Simulation summary

crystal; symmetry; case; functional; remark; result; expt.
Sr8Sb5Te; I-4; -; GAM; -; density of states within about 0.4 eV of the Fermi level 0.579 states/eV per atom; -
Sr2Cu2ZnO2Se2; I4/mmm; (100) slab, 8.1 Å film; HSE06; -; theoretical band gap 1.41 eV; bulk Sr2Cu2ZnO2Se2 (I4/mmm): band gap 2.16 eV (powder, diffuse reflectance)
VP4; C2/m; (001) surface, 14.6 Å film; r2SCAN; -; surface energy 1.44 J/m²; -
Pb8Se3Te4S; Pm; -; HSE06; -; median energy of the optical transitions 2.799 eV; -
strontium gold aluminum germanide Sr2Au4Al3Ge; P-4m2; neutral missing Al atom (v(Al)) (4-fold site), 40-atom cell; AM05; -; density of states within about 0.4 eV of the Fermi level 0.416 states/eV per atom; -
GaAl3P2As2; P-4m2; neutral Al-on-As antisite, 32-atom cell; DD-RSH-CAM; -; "theoretical widest gap near the Fermi level 0.477 eV; theoretical gap between filled and empty levels 0.000 eV; largest spin moment on one atom 0.000 μB"; -
YRuSn3 intermetallic; I4mm; (100) slab, 4.7 Å film; r2SCAN; doubtful: the cells may differ in a second way, such as a distortion that only some of them made, so their differences needn't come from the stated change; work function 4.25 eV; -
Nb2MoGa2; P4/mbm; (101) surface, 9.3 Å film; r2SCAN; -; "mean distance to the nearest neighbour 2.564 Å; distance between the film's outermost nuclei 8.794 Å; shortest distance between two atoms 2.441 Å"; -
PtAg intermetallic; Pmmn; (010) slab, 7.1 Å film; HSEsol+SOC; -; theoretical band gap 0.00 eV; -
Nb2Mo intermetallic; I4/mmm; -; HSE06; -; "density of states within about 0.2 eV of the Fermi level 0.736 states/eV per atom; mean Fermi velocity 6.118 10⁵ m/s"; -
Be2HgZnS4; Cm; (010) surface, 5.5 Å film; r2SCAN; -; electron affinity 3.71 eV; -
samarium thallium sulfide SmTlS2; R-3m; -; HSE12; -; magnetic moment 1.26 μB per atom; -
CaB2N4H16; C2/m; Cd incorporated on the B sublattice (Cd(B)), 1 in 6; r2SCAN+D3(BJ); -; "lattice constant a 10.24 Å; lattice constant b 8.711 Å; lattice constant c 4.606 Å; mean distance from the doped site to its 4 nearest neighbours 1.788 Å; change in volume per atom 6.821 %"; -
SrMg4Ga2 intermetallic; Cmmm; -; PBEsol; without LO-TO splitting; highest zone-center phonon 253 cm⁻¹; -
Y2PTe; P63/mmc; -; PBEsol; without LO-TO splitting; highest zone-center phonon 306 cm⁻¹; -
Sc2BiSbTe6; Cm; 2D slab, 1 layer; r2SCAN+D3(BJ); doubtful; electron affinity 4.37 eV; -
Sr2H3B5O11; C2; neutral missing B atom (v(B)) (site 3 of 3), 42-atom cell; HSE06; -; "theoretical widest gap near the Fermi level 3.591 eV; theoretical gap between filled and empty levels 2.718 eV; net spin moment of the cell 1 μB; largest spin moment on one atom 0.628 μB"; -
D022 vanadium trialuminide; -; Sc incorporated on the vanadium sublattice (Sc(V)), 1 in 9; LDA; -; density of states within about 0.4 eV of the Fermi level 0.321 states/eV per atom; -
Y3Cu3PdGa4 intermetallic; Imm2; -; PET-MAD-S 1.6 (machine-learned potential); -; "transverse speed of sound in a polycrystal 2.518 km/s; elastic Debye temperature 318.7 K"; -
Al2Te2ClI; Cm; Ti incorporated on the Al sublattice (Ti(Al)) (next to 1 Cl), 1 in 12; LDA; doubtful: it includes the strain energy of another functional's geometry; substitution energy 0.35 eV; -
Pt2CuZn intermetallic; R-3m; -; optB88-vdW; -; "density of states within about 0.2 eV of the Fermi level 0.472 states/eV per atom; mean Fermi velocity 7.069 10⁵ m/s"; -
Au8AgIn2 intermetallic; Immm; -; EV93; -; density of states within about 0.4 eV of the Fermi level 0.318 states/eV per atom; -
FeCo4Ga3 intermetallic; R-3m; -; optPBE-vdW; -; "density of states within about 0.4 eV of the Fermi level 0.587 states/eV per atom; spin polarisation near the Fermi level 2.52 %; largest spin moment on one atom 2.725 μB"; -
Zn3SnSi2O9; C2; -; PBEsol+D3; doubtful: it includes the strain energy of another functional's geometry; energy of mixing from ZnSiO3 and ZnSnO3 in the Amm2 structure -5.728 meV/atom; -